Task: estimate the r2SCAN result for Mg2ZnO3 [P-3m1] (+1% uniaxial strain along [0001]).
Answer: theoretical smallest direct gap 3.659 eV

Task: estimate the r2SCAN result for PbSnSTe [R3m, No. 160] (pressurized to 0.5 GPa).
Answer: theoretical smallest direct gap 0.379 eV

Task: estimate the PET-MAD-S 1.6 (machine-learned potential) result for GaBNP [Pmn2₁, No. 31].
Answer: volume 12 Å³/atom

Q: What does PBE give for ordered Cd₀.₂Zn₀.₈Se [I-4m2, No. 119] (-1% [001] uniaxial strain)?
A: The mean transverse strain is 0.380 %.

Q: What does GFN1-xTB (tight binding) give for ordered Si₀.₅Ge₀.₅ [Cm, No. 8] (-1.2% [010] uniaxial strain)?
A: The theoretical band gap is 0.2 eV.
In experiments on Si0.5Ge0.5 (alloy, amorphous), the optical gap is 1.43 eV (film, hydrogenated a-Si,Ge:H, about 50 at.% Ge, magnetron sputtered, Tauc plot).

Q: What does r2SCAN give for WS₃ (tungsten trisulfide) [Pm-3m, No. 221] (+4.5% isotropic strain within the (001) plane) (remark: doubtful)?
A: The energy relative to the unstrained cell is 66.18 meV/atom.

Q: What does PBE give for Sc4AlN5 [I4/mmm]?
A: The volume is 11 Å³/atom.

Task: estimate the r2SCAN+D4 result for cubic perovskite potassium cadmium fluoride.
Answer: mean electron effective mass 0.47 m_e

Q: What does PBE+rVV10L give for tetragonal calcium titanate perovskite (+2% isotropic strain within the (001) plane)?
A: The theoretical smallest direct gap is 2.162 eV.
Measurements on unstrained CaTiO3 (orthorhombic perovskite, Pnma) find a smallest direct gap of 3.5 eV (Gamma-Gamma, approximate).

Q: What does r2SCAN+D3(BJ) give for In₇GaTe₄Se₄ [Pm, No. 6]?
A: The volume is 32 Å³/atom.

Q: What does PBE give for In₂Ga₂Se₃Te [Cm, No. 8] (+1% isotropic strain within the (100) plane)?
A: The theoretical band gap is 0.2 eV.

Task: estimate the r2SCAN result for AgNiZn [P-62m].
Answer: density of states within about 0.2 eV of the Fermi level 0.408 states/eV per atom

Q: What does LDA give for w-boron nitride (uniaxial ε_[1-100] = +2.4%, ε_⊥ = 0)?
A: The mean electron effective mass is 0.41 m_e.

Task: estimate the AM05 result for GaVO₄ (gallium vanadate) [Cmmm, No. 65] (cell parameters taken from AlVO₄).
Answer: mean electron effective mass 0.72 m_e

Q: What does LDA give for an isolated sheet of ordered Mo₀.₅W₀.₅Te₂?
A: The ionization energy is 5.1 eV.

Task: estimate the r2SCAN+rVV10 result for MoHfS₄ [P-6m2, No. 187] (remark: doubtful).
Answer: density of states within about 0.2 eV of the Fermi level 0.119 states/eV per atom

Task: estimate the r2SCAN result for PdPtNi2Si4 [Pm] (+3% uniaxial strain along [010]).
Answer: density of states within about 0.2 eV of the Fermi level 0.236 states/eV per atom, energy relative to the unstrained cell 4.391 meV/atom and uniaxial stress, positive in tension 3.651 GPa

Task: estimate the PET-OMAD-S (machine-learned potential) result for ScNbSn₄ [F222, No. 22].
Answer: lowest optical phonon at the zone centre (negative if imaginary) 49.85 cm⁻¹

Task: estimate the r2SCAN result for ordered Ge₀.₂Si₀.₈C [Imm2, No. 44] (remark: doubtful).
Answer: mean electron effective mass 0.29 m_e

Task: estimate the PBEsol result for In4AsSb3 [Cm].
Answer: density 5.664 g/cm³, mean distance to the nearest neighbour 2.731 Å, lattice constant a 15.03 Å, lattice constant b 4.535 Å, lattice constant c 7.856 Å and β of the conventional cell 100.1 °

Task: estimate the LDA result for Li₄WO₄ [I4/mmm, No. 139].
Answer: formation energy -2.2 eV/atom

Task: estimate the PBE0@PBE result for Ca₂H₃PO₆ [P-62m, No. 189] (+1.2% [0001] uniaxial strain).
Answer: theoretical band gap 4.2 eV

Task: estimate the SCAN result for Ta₅NbN₆ [Cm, No. 8] (pressurized to 5 GPa).
Answer: density of states within about 0.4 eV of the Fermi level 0.102 states/eV per atom

Task: estimate the PBEsol result for wurtzite magnesium telluride (Cmc21 symmetry before relaxation).
Answer: density 3.775 g/cm³, mean distance to the nearest neighbour 2.788 Å, lattice constant a 4.562 Å, lattice constant c 7.413 Å and shortest distance from Mg to another atom 2.788 Å
In experiments on it, the density is 3.86 g/cm³ (wurtzite, calculated density) and a = 4.54, c = 7.395 Å.

Task: estimate the mBJ result for CdGa₂S₄ (cadmium thiogallate) [Fd-3m, No. 227] (+1.2% [001] uniaxial strain).
Answer: mean electron effective mass 0.49 m_e
Experimentally, unstrained CdGa2S4 (I-4) has an electron mass of 0.19 m_e (single crystal, in the basal plane, 10 K, analysis of measured exciton spectra).

Task: estimate the PET-OMAD-S+D3(BJ) (machine-learned potential) result for Cs₂HF [R-3m, No. 166] (-1.2% [0001] uniaxial strain) (remark: without LO-TO splitting).
Answer: highest zone-center phonon frequency 676 cm-1

Q: What does PBEsol give for ordered Cd₀.₈Hg₀.₂S [P6₃mc, No. 186]?
A: The density is 5.391 g/cm³, the mean distance to the nearest neighbour is 2.529 Å, the lattice constant a is 4.139 Å and the lattice constant c is 33.66 Å.
In the lab, Cd0.8Hg0.2S (phase not stated) shows a density of 5.492 g/cm³ (orthorhombic, calculated from X-ray cell).

Task: estimate the r2SCAN result for cubic cesium manganese fluoride (remark: not the ground state).
Answer: Poisson's ratio (Hill average) 0.294, longitudinal speed of sound in a polycrystal 4.838 km/s, transverse speed of sound in a polycrystal 2.615 km/s and elastic Debye temperature 343.7 K

Q: What does PBE give for Mg3ZnO4 [R-3m] (-3% biaxial strain in the (0001) plane)?
A: The lattice constant a is 2.931 Å, the lattice constant c is 29.95 Å, the density is 4.521 g/cm³, the mean distance to the nearest neighbour is 2.093 Å, the shortest distance from O to its first shell of neighbours is 2.080 Å and the longest distance from O to its first shell of neighbours is 2.141 Å.

Q: What does PBEsol give for ZrSiO₄ (zirconium silicate) [P-4m2, No. 115] (pressurized to 5 GPa) (remark: doubtful)?
A: The theoretical smallest direct gap is 2.265 eV.

Task: estimate the r2SCAN result for LiCo₂VO₆ [C2/m, No. 12].
Answer: net magnetic moment 0.0 μB/atom

Task: estimate the PET-MAD-S 1.6 (machine-learned potential) result for Zn2SSe [R-3m].
Answer: volume 17 Å³/atom